DFT results

IrPtSi2 in P2_1/m, +1% biaxial strain parallel to (010) by PBEsol → cell parameter a 5.475 Å, unit-cell edge length b 3.516 Å, lattice parameter c 6.094 Å, mass per unit volume 12.55 g/cc, average nearest-neighbor distance 2.413 Å, minimum first-shell coordination distance d_min of Pt 2.449 Å
ZrSnGe4Si2O16 in Cm, -2.4% uniaxial strain parallel to [001] by LAK → orientationally averaged effective hole mass (harmonic average) 1.532 m0
GaBNP in P-6m2 by PBEsol (remark: doubtful: it includes the strain energy of another functional's geometry) → ΔH_f -0.1 eV per atom
SrPbTi2O6 in Imm2, -1.5% uniaxial strain parallel to [001] by PBE → cell parameter a 5.635 Å, unit-cell edge length b 7.875 Å, lattice parameter c 5.634 Å, mass per unit volume 6.463 g/cc, average nearest-neighbor distance 2.022 Å, minimum first-shell coordination distance d_min of Pb 2.510 Å
zircon-type BiVO4, at p = 9 GPa by PBEsol → cell volume per atom 13 Å3/atom [observed: BiVO4 (I41/amd) at ambient pressure: volume 14.63 Å³/atom (diffraction)]
TaMoC2 in P-6m2, on the lattice of TaNbC2 by PBE → electronic density of states near the Fermi level (within about 0.2 eV) 0.481 states/eV per atom, Fermi-surface average of v_F 5.320 10⁵ m/s
HfNbNi2 in P4/mmm by PET-OMat-S (machine-learned potential) → softest optical mode frequency at q = 0 (negative if unstable) 92.71 cm-1
TaRu3 in Pm-3m, +1.5% [110] uniaxial strain, lateral dimensions fixed by LDA → theoretical E_g 0.0 eV
B20 MnSi in P2_13 by r2SCAN → magnetic moment per atom 1.0 Bohr magnetons per atom [observed: saturation moment per atom 0.2 μB (below Curie temperature)]
ordered Ta0.25Nb0.75S2 in P2/m by PBEsol → minimum first-shell coordination distance d_min of Nb 2.419 Å, longest Nb bond length in the first coordination shell 2.507 Å
SrAl2PbO6 in P4/mmm by RPBE+D3 → electronic density of states near the Fermi level (within about 0.2 eV) 0.549 states/eV per atom
Bi2S3, 2D form by LDA → E_vac − E_VBM 6.5 eV